First-principles data

intermetallic Lu3Zr4Pd4 (I4/mmm); r²SCAN; mean atomic volume: 21.0 Å³/atom
Hf15Ge16 (Cm); GGA-PBEsol; mean atomic volume: 18.2 Å³/atom
AsNaO9W2 (P2_12_12_1); r²SCAN; mean atomic volume: 13.6 Å³/atom
CGdLi17O35Ta18 (Cm); r²SCAN; mean atomic volume: 9.8 Å³/atom
ThZr2O6 (thorium zirconium oxide) (P-31m); r²SCAN; mean atomic volume: 14.3 Å³/atom
intermetallic Mg5Rh2Pt4Tl (P4/mmm); GGA-PBEsol; mean atomic volume: 15.5 Å³/atom
FMgO5Sr2Ta (Cm); r²SCAN; mean atomic volume: 12.8 Å³/atom
Hf3SnO7 (hafnium tin oxide) (Pca2_1); r²SCAN; mean atomic volume: 12.3 Å³/atom
gadolinium oxytelluride (Gd2O2Te) (I4/mmm); r2SCAN+rVV10; mean atomic volume: 19.5 Å³/atom; vs experiment: volume 19.67 Å³/atom (diffraction)
intermetallic LuCo15Ga16 (Fm-3m); r²SCAN; mean atomic volume: 12.2 Å³/atom
Ca7PtGa16Se16S16 (P2); r2SCANh; mean atomic volume: 23.8 Å³/atom
indium(I) iodide (InI) (Cmcm); optB86b-vdW; mean atomic volume: 36.5 Å³/atom; vs experiment: volume 37.35 Å³/atom (diffraction)